DFT results

Calculations on ordered Si<sub>0.5</sub>Ge<sub>0.5</sub> in P3m1, trigonal with PBEsol (remark: without LO-TO splitting) yield a highest optical phonon frequency at Γ of 478 cm-1. In the lab, Si0.5Ge0.5 (diamond-type random alloy, Fd-3m) shows a highest zone-centre phonon of 490 cm⁻¹ (film, 300 K, Raman scattering).

With PBE, we obtain for ZnSiN2 in R3m (-1% biaxial strain in the (0001) plane) (remark: without LO-TO splitting) a highest optical phonon frequency at Γ of 996 cm-1.

With PBEsol, we obtain for SnSi<sub>2</sub>O<sub>6</sub> in C2, monoclinic (remark: without LO-TO splitting) a highest optical phonon frequency at Γ of 1052 cm-1.

With PET-OMat-S (machine-learned potential), we obtain for Co<sub>2</sub>NI in P3m1, trigonal (remark: without LO-TO splitting) a highest optical phonon frequency at Γ of 641 cm-1.

Calculations on mercury(II) bromide in P4<sub>2</sub>/nmc, tetragonal ((001) in-plane biaxial strain of -2%) with r2SCAN+D3(BJ) (remark: without LO-TO splitting) yield a highest optical phonon frequency at Γ of 171 cm-1.

With Stillinger-Weber (force field), we obtain for ordered ZnS<sub>0.5</sub>Se<sub>0.5</sub> in P-4m2, tetragonal ((110) in-plane biaxial strain of +2.4%) (remark: without LO-TO splitting) a highest optical phonon frequency at Γ of 433 cm-1.

Calculations on ordered In<sub>0.5</sub>Al<sub>0.5</sub>N in P4/mmm, tetragonal with PET-MAD-S 1.6+D3(BJ) (machine-learned potential) (remark: without LO-TO splitting) yield a highest optical phonon frequency at Γ of 676 cm-1.

Calculations on NbMoS<sub>4</sub> in P-6m2, hexagonal with LDA (remark: without LO-TO splitting) yield a highest optical phonon frequency at Γ of 450 cm-1.

Calculations on HfTi7N8 in P2/m with GFN1-xTB (tight binding) (remark: without LO-TO splitting) yield a highest optical phonon frequency at Γ of 456 cm-1.

Calculations on TaNbP2 in Pc (-1% biaxial strain in the (001) plane) with PET-OMat-S+D3(BJ) (machine-learned potential) (remark: without LO-TO splitting) yield a highest optical phonon frequency at Γ of 427 cm-1.

Calculations on ordered InP<sub>0.5</sub>Sb<sub>0.5</sub> in P3m1, trigonal with PBE (remark: without LO-TO splitting) yield a highest optical phonon frequency at Γ of 278 cm-1.

Calculations on rutile germania (relaxed from the rutile structure) with PBE (remark: without LO-TO splitting) yield a highest optical phonon frequency at Γ of 786 cm-1. In experiments on GeO2 (P42/mnm), the highest zone-centre phonon is 873 cm⁻¹ (rutile-type, 300 K, micro-Raman spectroscopy).

With PBE, we obtain for rock salt yttrium mononitride in Fm-3m, cubic (remark: without LO-TO splitting) a highest optical phonon frequency at Γ of 173 cm-1.

Calculations on ordered Hf<sub>0.5</sub>Zr<sub>0.5</sub>N in P-6m2, hexagonal ((0001) in-plane biaxial strain of -3.6%) with PBEsol (remark: without LO-TO splitting) yield a highest optical phonon frequency at Γ of 661 cm-1.

With PBEsol, we obtain for HfZr<sub>2</sub>SiO<sub>8</sub> in C2/m, monoclinic (-3% uniaxial deformation along [100], cell otherwise fixed) (remark: without LO-TO splitting) a highest optical phonon frequency at Γ of 839 cm-1.

With MACE-MPA-0 (machine-learned potential), we obtain for ordered Sn<sub>0.5</sub>Si<sub>0.5</sub>O<sub>2</sub> in I4<sub>1</sub>md, tetragonal (remark: without LO-TO splitting) a highest optical phonon frequency at Γ of 841 cm-1.

Calculations on antifluorite sodium sulphide in Fm-3m, cubic ((001) in-plane biaxial strain of -1.6%) with PET-OMat-S (machine-learned potential) (remark: without LO-TO splitting) yield a highest optical phonon frequency at Γ of 208 cm-1.

Calculations on Sr<sub>2</sub>AgO<sub>6</sub>I in Fm-3m, cubic with MACE-MPA-0 (machine-learned potential) (remark: without LO-TO splitting) yield a highest optical phonon frequency at Γ of 628 cm-1.

With r2SCAN, we obtain for titania in Fm-3m, cubic (using the ZrO<sub>2</sub> cell parameters) (remark: without LO-TO splitting) a highest optical phonon frequency at Γ of 454 cm-1. When unstrained TiO2 (rutile, P42/mnm) is measured, the highest zone-centre phonon is 826 cm⁻¹ (B2g, highest Raman-active mode).

Calculations on MgCu2 in Fd-3m (at 20 GPa) with EAM (force field) (remark: without LO-TO splitting) yield a highest optical phonon frequency at Γ of 376 cm-1.

With r2SCAN, we obtain for europium hexaboride in Pm-3m, cubic (remark: without LO-TO splitting) a highest optical phonon frequency at Γ of 1255 cm-1. In experiments on it, the highest zone-centre phonon is 1238 cm⁻¹ (300 K, A1g, highest of the Raman-active modes, Raman scattering).

Calculations on TaTiN2 in P-6 with PET-OMat-S (machine-learned potential) (remark: without LO-TO splitting) yield a highest optical phonon frequency at Γ of 685 cm-1.

Calculations on a 2D sheet of ordered W<sub>0.5</sub>Mo<sub>0.5</sub>Se<sub>2</sub> (both in-plane lattice constants changed by +4%) with GFN1-xTB (tight binding) (remark: without LO-TO splitting) yield a highest optical phonon frequency at Γ of 291 cm-1.

Calculations on ordered CoNiSn<sub>0.5</sub>Ge<sub>0.5</sub> in P3m1, trigonal with SevenNet-l3i5 (machine-learned potential) (remark: without LO-TO splitting) yield a highest optical phonon frequency at Γ of 248 cm-1.

With PBEsol, we obtain for titanium orthosilicate in F-43m, cubic (6 GPa) (remark: without LO-TO splitting) a highest optical phonon frequency at Γ of 1146 cm-1.

Calculations on YSc6InN8 in C2/m with SevenNet-0 (machine-learned potential) (remark: without LO-TO splitting) yield a highest optical phonon frequency at Γ of 600 cm-1.

Calculations on hexagonal-diamond germanium in P6<sub>3</sub>/mmc, hexagonal (+0.8% [11-20] uniaxial strain) with GFN1-xTB (tight binding) (remark: without LO-TO splitting) yield a highest optical phonon frequency at Γ of 230 cm-1. In the lab, unstrained Ge (4-layer polytype, P63/mmc) shows a highest zone-centre phonon of 299 cm⁻¹ (powder, Raman).

With PET-OMat-S (machine-learned potential), we obtain for Hg<sub>4</sub>P in R-3m, rhombohedral (remark: doubtful: it relaxed to a cell whose proportions differ from the given one's by over 8%; without LO-TO splitting) a highest optical phonon frequency at Γ of 96 cm-1.

Calculations on CuAu-ordered Ga<sub>0.5</sub>Al<sub>0.5</sub>N (shear strain of +1.5% between the [110] and [001] directions) with PBEsol (remark: without LO-TO splitting) yield a highest optical phonon frequency at Γ of 688 cm-1.

Calculations on the aluminum indium gallium arsenide AlInGa4As6 in Cm (+1.2% biaxial strain in the (001) plane) with PBEsol (remark: without LO-TO splitting) yield a highest optical phonon frequency at Γ of 343 cm-1.

Calculations on magnesium metasilicate in C2/m, monoclinic (+1.5% [010] uniaxial strain) with PBE (remark: without LO-TO splitting) yield a highest optical phonon frequency at Γ of 1002 cm-1. Measurements on unstrained MgSiO3 (R-3) find a highest zone-centre phonon of 802 cm⁻¹ (powder, 293 K, Raman spectroscopy).

With WC, we obtain for tetragonal WSi2 in I4/mmm (-1.2% biaxial strain in the (001) plane) (remark: without LO-TO splitting) a highest optical phonon frequency at Γ of 448 cm-1. When WSi2 (I4/mmm) is measured, the highest zone-centre phonon is 450 cm⁻¹ (film, Raman scattering).